Calculated properties

CuIrAl (Pmmm), neutral missing Ir atom (VIr), supercell size: 24 atoms
functional: DFT-PBE
DOS near E_F (about ±0.4 eV): 0.371 states/eV per atom

GeBi2Te4 (R-3m)
functional: optB88-vdW
theoretical maximum gap around the Fermi energy: 0.599 eV
theoretical HOMO-LUMO gap: 0.599 eV
lab value: band gap = 0.18 eV

PdPtSbI (11-20) (P3m1), thickness t = 6.3 Å
functional: DFT-PBE
surface energy per unit area: 0.32 J m⁻²

CaZn3O4 (R3m), F replacing O (FO) (site 2 of 4), with 25% fluorine
functional: HSE06+D3(BJ)
theoretical maximum gap around the Fermi energy: 1.271 eV
theoretical HOMO-LUMO gap: 0.000 eV

Ru3Ni (110) (Cmc21), thickness t = 13.5 Å
functional: DFT-PBE
DOS near E_F (about ±0.2 eV): 1.328 states/eV per atom

ZrTiPt2Si2 (Pmn21)
functional: DFT-PBE
remark: doubtful
Hill-averaged shear modulus G_H: 98.85 GPa
polycrystalline Young's modulus (Hill): 251.9 GPa
ν_H: 0.274
longitudinal sound velocity v_l (polycrystalline): 5.564 km s⁻¹
transverse acoustic velocity v_T in polycrystalline form: 3.104 km s⁻¹
θ_D from the mean sound velocity: 410.1 K

ZrTi2N3 (Immm)
functional: PET-OMAD-S (machine-learned potential)
minimum optical phonon frequency ω_min at the Γ point (imaginary modes negative): 191.7 cm^-1

ScNbSi4 (Amm2)
functional: SevenNet-l3i5 (machine-learned potential)
K_0: 136 GPa

rutile molybdenum(IV) oxide (001), thickness t = 4.7 Å
functional: RPBE
remark: doubtful: the cells may differ in a second way, such as a distortion that only some of them made, so their differences needn't come from the stated change
magnetization M: 0.01 Bohr magnetons per atom

VPtNi (001) (C2/c), thickness t = 8.5 Å
functional: DFT-PBEsol
average nearest-neighbor distance ⟨d_NN⟩: 2.500 Å
film thickness (nucleus to nucleus): 6.437 Å
minimum interatomic distance: 2.473 Å

In2AlSb2As (11-20) (P3m1), thickness t = 4.4 Å
functional: HSEsol
IP: 5.49 eV

TaAs (I41md)
functional: DFT-PBE
stiffness matrix element C44: 91.46 GPa
ν_H: 0.262
longitudinal sound velocity v_l (polycrystalline): 5.056 km s⁻¹
transverse acoustic velocity v_T in polycrystalline form: 2.871 km s⁻¹
θ_D from the mean sound velocity: 365.5 K

zinc tin trioxide (C2/m)
functional: DFT-PBE
average distance d_avg from Sn to the 6 nearest atoms: 2.112 Å

HfZrTi2O8 (Pmm2), P replacing O (PO) (site 4 of 8), 1 out of 16
functional: DFT-PBEsol
net μ_spin per cell: 1 μ_B
max. atomic spin moment m_s: 0.335 μ_B

VTaC2 (P4/mmm)
functional: DFT-PBEsol
DOS near E_F (about ±0.2 eV): 0.489 states/eV per atom
average electron speed at the Fermi level: 5.306 10⁵ m/s
Hill-averaged shear modulus G_H: 226.6 GPa
polycrystalline Young's modulus (Hill): 552.7 GPa
stiffness matrix element C11: 622.6 GPa
stiffness matrix element C12: 244.8 GPa

IrCoAl2 (P4/mmm), neutral Ir-on-Al antisite, 32-atom cell
functional: DFT-PBEsol
average outward displacement of the defect's nearest neighbors: 0.014 Å
largest displacement magnitude among host-lattice atoms: 0.080 Å

germanium-I (001), hydrogen-terminated film, 7.1 Å thick
functional: PBE0@PBE
theoretical bandgap: 3.06 eV

chromium disulfide (110) (I-42d), thickness t = 7.2 Å
functional: DFT (LDA)
DOS near E_F (about ±0.2 eV): 0.354 states/eV per atom
near-E_F spin polarization: 99.96 %
max. atomic spin moment m_s: 2.626 μ_B

IrPtPd2Si4 (Pm)
functional: r2SCAN+SOC
remark: doubtful: it includes the strain energy of another functional's geometry
enthalpy of formation: -0.64 eV per atom

Sb2Se2Te (R-3m), 2D form, 3-layer-thick film
functional: PBE0@PBE
electron affinity: 4.34 eV

cubic barium titanium oxide
functional: DFT-PBEsol
highest phonon frequency at q = 0 for the cell used in the calculation: 737.8 cm^-1

zinc thiochromite (I41/amd), As replacing S (AsS), 1 out of 16
functional: DFT (r2SCAN)
net μ_spin per cell: 23 μ_B
max. atomic spin moment m_s: 2.783 μ_B

WSSe (P3m1)
functional: GFN1-xTB (tight binding)
theoretical maximum gap around the Fermi energy: 0.744 eV
theoretical HOMO-LUMO gap: 0.744 eV
lab value: WSSe (P3m1): optical gap = 1.84 eV (film, 1 layer, photoluminescence band centre)

B2 iron monoaluminide (110), thickness t = 6.2 Å
functional: DFT-PBEsol
magnetization M: 0.78 Bohr magnetons per atom